formula & space group & case & method & result & measured \\
\hline
TiNbGeSi$_{3}$ & C2 & +1% uniaxial strain along [100] & r2SCAN meta-GGA & density of states at the Fermi level 0.237 states/eV per atom & - \\
thortveitite-type In2Ge2O7 & C2/m & -2% uniaxial strain along [010] & PBEsol+D3(BJ) & calculated smallest direct gap 2.048 eV & unstrained In2Ge2O7 (C2/m): band gap 4.43 eV \\
zinc blende cadmium sulfide & - & at 2 GPa & GW (G0W0@PBE) & calculated smallest direct gap 2.230 eV & CdS (F-43m) at ambient pressure: band gap 2.5 eV \\
Hf$_{2}$ZrGeO$_{8}$ & C2/m & - & MACE-MPA-0 (machine-learned potential) & volume 11 Å³ per atom & - \\
HfTaC2 & P4/mmm & - & r2SCAN meta-GGA & elastic Debye temperature 585.9 K & - \\
ordered PbS$_{0.5}$Se$_{0.5}$ & P3m1 & - & PBEsol+U & hole mass (harmonic mean over directions) 0.239 m_e & - \\
In$_{3}$ScO$_{6}$ & R3 & -1% biaxial strain in the (0001) plane & DFT (PBE) & lattice constant a 5.468 Å; lattice constant c 14.86 Å; density 6.285 g/cm³; mean distance to the nearest neighbour 2.117 Å; shortest distance from Sc to its first shell of neighbours 2.079 Å; longest distance from Sc to its first shell of neighbours 2.210 Å & - \\
CdVBiO$_{6}$ & P-1 & - & PBEsol0 & calculated smallest direct gap 2.878 eV & - \\